{"compound": "TiNiSi4", "space_group": "P4/mmm", "system": "biaxial ε∥ = -0.8%, (100) plane", "method": "DFT (r2SCAN)", "cell volume per atom [Å³ per atom]": 14.4}
{"compound": "MgZnO2", "space_group": "Pmn21", "system": "-0.8% biaxial strain in the (001) plane", "experiment": "MgZnO2 (alloy, P63mc): band gap 4.5 eV (film)", "method": "DFT-PBEsol", "computed VBM–CBM gap [eV]": 1.72}